- RaN₆ (space group C2/m): r2SCAN meta-GGA ρ_calc 4.52 g/cc, cohesive energy 4.46 eV atom⁻¹
- Al2Mo3O12 (space group R-3c): G0W0 with the Bethe-Salpeter equation (from r2SCAN) theoretical optical band gap (G0W0-BSE) 4.34 eV, lowest zero-momentum exciton energy E_X (G0W0/BSE) 4.38 eV, theoretical exciton binding energy E_b accounted for in the optical band gap 2.24 eV
- Rh₂Li₃H₉ (space group P3̄m1): r2SCAN meta-GGA atomic volume 8.2 Å3/atom
- TlAsO₃ (space group R3̄): r2SCAN meta-GGA theoretical band gap 3.22 eV
- RbCsH₂ (space group R3̄m): evGW0 from r2SCAN smallest direct gap from eigenvalue self-consistent GW0 5.33 eV
- K₃BH₆ (space group P3m1): DFT (PBE) atomic volume 17.2 Å3/atom
- O3-NaRhO2 (space group R-3m): r2SCAN meta-GGA atomic volume 10.7 Å3/atom [lab value: volume = 10.75 Å³/atom (diffraction)]
- SnRbBr₃ (space group R3c): r2SCAN+rVV10 ΔH_f -1.30 eV atom⁻¹
- In₂CdPbTe₄ (space group C2): r2SCAN+rVV10 atomic volume 31.8 Å3/atom
- AsI₃ (space group P2₁2₁2₁): r2SCAN+D4 atomic volume 41.1 Å3/atom [lab value: AsI3 (R-3): volume = 40.19 Å³/atom (diffraction)]
- Li3BN2 (space group P42/mnm): HSE06 hybrid DFT atomic volume 9.2 Å3/atom [lab value: volume = 9.45 Å³/atom (diffraction)]
- AlNaH₄ (space group P2₁/c): HSE06 hybrid DFT atomic volume 10.1 Å3/atom [lab value: AlNaH4 (I41/a): volume = 11.92 Å³/atom (diffraction)]
- PbHoF5 (space group C2/c): HSE06 hybrid DFT ΔH_f -3.51 eV atom⁻¹
- BiCoTi (space group F4̄3m): HSE06 hybrid DFT theoretical smallest direct band-gap energy E_g,dir 2.17 eV
- Hf₂SrO₄F₂ (space group Pbcn): HSE06 hybrid DFT theoretical smallest direct band-gap energy E_g,dir 6.89 eV, bandgap calculated with spin–orbit coupling (SOC) 6.86 eV
- MgMn3Co2Ni2 (space group Pn-3m): r2SCAN meta-GGA ρ_calc 7.27 g/cc, cohesive energy 3.92 eV atom⁻¹, electronic DOS g(E_F) 0.56 per eV per atom